Simulation summary

r2SCAN predicts that titanium osmium boride (Ti₃OsB₄) (Pmmm, no. 47) has a volume per atom of 10 Å3/atom.

HSE06 gives thallium bismuth telluride (TlBiTe₂) (R-3m, no. 166) a calculated direct gap E_g^dir of 0.76 eV.

r2SCAN predicts that Si(CN₂)₂ (Pn-3m, no. 224) has a volumetric mass density of 1.23 g cm⁻³, a formation energy with respect to competing phases of 222 meV/atom and an E_coh of 5.79 eV per atom.

r2SCAN with independent particles and HSE06's gap, where absorption reaches 1 per μm gives Cd2SiO4 (Pnma) (gap: HSE06, wavelength: 420, thickness: 500) (remark: 0.77 eV above the gap) an optical absorption edge taken at α = 1 μm⁻¹ of 4.19 eV.

r2SCAN gives the (041) face of intermetallic CaCuIn₂ (Cmcm, no. 63) a surface energy per unit area of 0.8 J m-2.

HSE06 gives CuGeAsSe (R3m, no. 160) a ΔH_f of -0.2 eV per atom.

PBEsol predicts that Y8C3N (R-3m) (remark: the magnetic order is undecided) has a net magnetic moment μ of 0.1 μB/atom.

Boltzmann equation in r2SCAN+U predicts that chromium vanadium oxide (CrVO₃) (R3c, no. 161) (remark: without scattering by spins) has a lattice thermal conductivity anisotropy κ_max/κ_min at room temperature (r2SCAN+U) of 1.1, a lattice thermal conductivity along the least conductive direction at room temperature (r2SCAN+U) of 28.04 W/m-K and a Tr(κ_ph)/3 at room temperature from the phonon Boltzmann equation at the r2SCAN+U level of 28.97 W/m-K.

r2SCAN predicts that intermetallic Ti₃W (Fm-3m, no. 225) has a volume per atom of 17 Å3/atom.

r2SCAN predicts that scheelite-type LiScF₄ has a volume per atom of 10 Å3/atom.

r2SCAN, with independent particles gives Y3CBi (Cmmm) a film extinction coefficient at 365 nm of 2.08 and a refractive index n of the film at 365 nm of 2.96.

Boltzmann equation in r2SCAN gives CuGa5Se8 (P-42m) an off-diagonal fraction κ_OD/κ_L at room temperature (BTE, r2SCAN) of 1.93 %, a κ_L anisotropy (max/min) at room temperature from the r²SCAN phonon BTE of 1.54, a worst-direction phonon thermal conductivity k_ph at room temperature (Boltzmann transport, r2SCAN) of 4.75 W/m-K, a mean relative phonon linewidth at room temperature (BTE, r2SCAN) of 0.96 % and an isotropic average of the lattice thermal conductivity at room temperature at the r2SCAN level of 6.46 W/m-K.

r2SCAN gives Sc12Co5Al (Immm) a ΔH_f of -0.2 eV per atom.

r2SCAN gives yttrium titanium oxide (YTi₂O₅) (Pmmn, no. 59) a bulk modulus B of 114 GPa.

QSGW gives wolframite-type MgWO₄ a smallest direct gap from quasiparticle self-consistent GW of 6.51 eV. As measured, it has an optical gap of 4.17 eV (at an unstated temperature, by ultraviolet–visible spectroscopy, on a sample made by solid-state reaction).

r2SCAN predicts that intermetallic Zr₆NiBi₂ (P-62m, no. 189) has a volume per atom of 22 Å3/atom.

r2SCAN gives cesium iron arsenide (CsFe₂As₂) (I4/mmm, no. 139) a largest local moment of 2.97 μ_B, a magnetization of 0.00 T and an E(lowest non-FM order) − E(FM) of -418 meV per magnetic atom.

r2SCAN predicts that the (001) face of manganese palladium germanide (MnPd₇Ge₂) (I4/mmm, no. 139) has a surface energy per unit area of 1.4 J m-2.

r2SCAN+rVV10 gives ordered Cd₀.₂Zn₀.₈Se (I-4, no. 82) (temperature: 300) a lattice contribution to the thermal conductivity at room temperature, maximized over direction (Boltzmann equation, r2SCAN functional) of 8.45 W/m-K, a Tr(κ_L)/3 of the isotopically pure material at room temperature (BTE, r2SCAN functional) of 8.55 W/m-K, a 4ph scattering rate Γ_4ph normalised by the total rate for heat-carrying modes at room temperature (BTE with r2SCAN force constants) of 14.4 %, a MFP below which phonons contribute 50% of κ_lat at room temperature (r²SCAN, BTE) of 202.9 nm, a lattice thermal conductivity κ_a at room temperature from r2SCAN BTE calculations of 8.45 W/m-K and a lattice thermal conductivity along the b axis at room temperature (BTE, r2SCAN) of 8.45 W/m-K.

r2SCAN predicts that AgFeV2O7 (P-1) (remark: without scattering by spins) has a lattice thermal conductivity κ_a at room temperature from r2SCAN BTE calculations of 1.71 W/m-K, a lattice thermal conductivity along the b axis at room temperature (BTE, r2SCAN) of 1.64 W/m-K, a c-axis lattice thermal conductivity at room temperature from the Boltzmann transport equation with r2SCAN of 1.63 W/m-K, a Tr(κ_L)/3 of the isotopically pure material at room temperature (BTE, r2SCAN functional) of 1.68 W/m-K and a lattice contribution to the thermal conductivity at room temperature, maximized over direction (Boltzmann equation, r2SCAN functional) of 1.75 W/m-K.

r2SCAN predicts that Y3P2Se (P-3m1) has a volume per atom of 23 Å3/atom.

r2SCAN gives intermetallic Ti₆Zn₅In (Immm, no. 71) (remark: the magnetic order is undecided) a net magnetic moment μ of 0.5 μB/atom.

r2SCAN gives sodium bismuth oxide (NaBiO₃) (Pnma, no. 62) an electronic dielectric permittivity ε_el (r2SCAN meta-GGA) of 5.97.

r2SCAN+rVV10 gives the (101) surface of AgPd3S4 (P42/m) a surface energy per unit area of 1.0 J m-2.

Boltzmann equation in the hybrid HSE06, with Sr's mass set to 40.1 gives strontium zirconium nitride (SrZrN₂) (R-3m, no. 166) (temperature: 300, mass of: Sr, mass: 40.1) a relative coherence contribution to the lattice thermal conductivity at room temperature (BTE, HSE06, mass of one element modified) of 7.59 %, a 4ph share of the total scattering rate of heat-carrying phonons at room temperature (HSE06 phonon BTE, mass substitution on one element) of 20.0 %, a Λ_50% of κ_L accumulation (300 K, BTE, HSE06, one element's mass changed) of 4.7 nm, an a-axis phonon thermal conductivity κ_ph at room temperature from HSE06 Boltzmann transport with one element's mass artificially changed of 5.87 W/m-K, a κ_L along b at room temperature (BTE, HSE06, one element's mass modified) of 5.87 W/m-K and a HSE06 phonon thermal conductivity in the c direction at room temperature from the Boltzmann transport equation with the mass of one atomic species changed of 3.63 W/m-K.

HSE06 predicts that Sr5Sn2P6 (Pbam) has a calculated direct gap E_g^dir of 1.05 eV.

r2SCAN+DMFT at 600 K with a fixed double counting, paramagnetic, with an assumed rate for phonons predicts that intermetallic Hf₃Co₈Cu (R3m, no. 160) (remark: with mostly assumed scattering) has a DMFT-calculated specific electrical resistance at 600 K of 94 μΩ cm and a DMFT Seebeck coefficient at 600 K of -25.1 μV/K.

r2SCAN predicts that YCuTe2 (P2/m) has a Debye sound velocity of 2.10 km s⁻¹, a maximum sound velocity over all directions of 3.97 km s⁻¹, a slowest speed of sound in any crystal direction of 1.23 km s⁻¹, a longitudinal acoustic impedance of the polycrystalline aggregate of 21.5 MRayl and a minimum lattice thermal conductivity at room temperature (Cahill model) of 0.43 W/m-K.

r2SCAN predicts that Zr4CuGe (I422) has a r2SCAN plasma frequency of 3.02 eV, a 300 K resistivity of 8-nm-wide square nanowires calculated with the r²SCAN functional of 75.0 μΩ cm, a phonon-limited resistivity at 77 K from the Ziman formula (r2SCAN) of 17.10 μΩ cm, a Drude momentum relaxation time at room temperature calculated with r²SCAN of 5.4 fs, a r2SCAN relative temperature coefficient of the electron-phonon resistivity, d(ln ρ)/dT, at room temperature of 0.355 % per K and a ρ_max/ρ_min over crystal directions in r2SCAN of 2.03.

TASK gives Ca₂GeSe₂S₂ (Ama2, no. 40) a calculated bandgap energy of 2.9 eV.

r2SCAN+rVV10 gives Ag₂HgSiTe₃S (Cm, no. 8) a shear modulus G of 12 GPa and a Young's modulus of 32 GPa.

PBEsol predicts that magnesium hafnium nitride (MgHf₃N₄) (Pm-3m, no. 221) has a volume per atom of 11 Å3/atom.